formula & space group & expt. & method & remark & result \\
\hline
Ca3MnN3 & P63/m & - & DFT-r2SCAN & - & dE_g/dP -2.1 meV/GPa; calculated bandgap volume deformation potential αV 0.18 eV; calculated V(∂Eg^dir/∂V) 0.18 eV; log-log slope of magnetic moment versus volume 0.50; B 86.9 GPa \\
monoclinic NiSiSe3 & C2/m & - & r2SCAN+rVV10 & - & dE_g/dP -53.4 meV/GPa; calculated bandgap volume deformation potential αV 1.07 eV; calculated V(∂Eg^dir/∂V) 0.26 eV; B 20.1 GPa \\
SrFe2OS2 & Pmmn & - & DFT-r2SCAN & - & dE_g/dP -22.2 meV/GPa; calculated bandgap volume deformation potential αV 1.34 eV; calculated V(∂Eg^dir/∂V) 1.30 eV; log-log slope of magnetic moment versus volume 0.27; B 60.2 GPa \\
Cu2MgIn2S5 & Cm & - & DFT-r2SCAN & - & dE_g/dP 50.1 meV/GPa; calculated bandgap volume deformation potential αV -3.49 eV; calculated V(∂Eg^dir/∂V) -3.49 eV; B 69.7 GPa \\
rhombohedral Mg2PSe & R3m & - & DFT-r2SCAN & - & dE_g/dP 32.0 meV/GPa; calculated bandgap volume deformation potential αV -2.16 eV; calculated V(∂Eg^dir/∂V) -2.16 eV; B 67.3 GPa \\
monoclinic Ca2RhRuO6 & P21/c & - & DFT-r2SCAN & - & dE_g/dP -4.2 meV/GPa; calculated bandgap volume deformation potential αV 0.78 eV; calculated V(∂Eg^dir/∂V) -0.38 eV; log-log slope of magnetic moment versus volume 0.10; B 186 GPa \\
AgRhS2 & P21/m & - & DFT-r2SCAN & - & dE_g/dP 4.6 meV/GPa; calculated bandgap volume deformation potential αV -0.43 eV; calculated V(∂Eg^dir/∂V) 0.12 eV; B 94.3 GPa \\
triclinic C4H12BKO12Sr & P1 & - & r2SCAN+rVV10 & - & dE_g/dP -16.3 meV/GPa; calculated bandgap volume deformation potential αV 0.65 eV; calculated V(∂Eg^dir/∂V) 0.65 eV; B 39.9 GPa \\
beta-B2O3 & Cmc21 & bulk modulus 169.9 GPa (XRD equation of state) & DFT-r2SCAN & - & dE_g/dP 62.2 meV/GPa; calculated bandgap volume deformation potential αV -10.6 eV; B 171 GPa \\
orthorhombic MgSiAsP & I212121 & - & DFT-r2SCAN & - & dE_g/dP -41.8 meV/GPa; calculated bandgap volume deformation potential αV 2.98 eV; calculated V(∂Eg^dir/∂V) 2.98 eV; B 71.2 GPa \\
orthorhombic BaGeS2 & Pmc21 & - & r2SCAN+rVV10 & - & dE_g/dP -1.0 meV/GPa; calculated bandgap volume deformation potential αV 0.05 eV; calculated V(∂Eg^dir/∂V) 1.03 eV; B 44.6 GPa \\
chinleite-(Nd) (NaNd(SO4)2·H2O) & - & - & DFT-r2SCAN & 4f levels left out & dE_g/dP 77.3 meV/GPa; calculated bandgap volume deformation potential αV -4.48 eV; calculated V(∂Eg^dir/∂V) -4.48 eV; B 57.9 GPa \\